r2SCAN predicts that LiAlO2 (I41/amd) has a volume of 7.8 Å3/atom. When LiAlO2 (P41212) is measured, the volume is 10.43 Å³/atom (345 K, diffraction). r2SCAN gives Ba2ZnSb2 (No. 72) a volume of 36.2 Å3/atom. When it is measured, the volume is 35.37 Å³/atom (200 K, diffraction). r2SCAN+rVV10 predicts that Au2HfAl (Fm-3m) has a volume of 17.6 Å3/atom. r2SCAN predicts that RuBe2Si (No. 216) has a volume of 10.7 Å3/atom. r2SCAN+D4 predicts that Te4O9 (No. 148) has a volume of 14.1 Å3/atom. When it is measured, the volume is 13.97 Å³/atom (diffraction). r2SCAN predicts that L21 Fe2TiGa has a volume of 13.2 Å3/atom. As measured, it has a volume of 12.54 Å³/atom (diffraction). r2SCAN+rVV10 predicts that Ca(OH)I (No. 62) has a volume of 19.4 Å3/atom. r2SCAN+rVV10 predicts that Lu3InTe5 (P21/m) has a volume of 32.5 Å3/atom. r2SCAN predicts that AgCuZnCl4 (No. 63) has a volume of 22.6 Å3/atom. r2SCAN gives Hg4OF6 (No. 137) a volume of 15.2 Å3/atom. When Hg4OF6 (P63mc) is measured, the volume is 14.19 Å³/atom (diffraction). r2SCAN+rVV10 predicts that Be4GaAsTe4 (No. 31) has a volume of 22.4 Å3/atom. r2SCAN gives AcAlGe (No. 109) a volume of 25.8 Å3/atom. r2SCAN gives LaRh3B (Pm-3m) a volume of 15.4 Å3/atom. In the lab, it shows a volume of 15.42 Å³/atom (diffraction). r2SCAN+rVV10 gives Na2SnS2 (No. 62) a volume of 23.9 Å3/atom. r2SCAN gives CuZnS2 (P-4m2) a volume of 18.4 Å3/atom. r2SCAN gives Ba2ZnO2Cl2 (No. 139) a volume of 20.4 Å3/atom.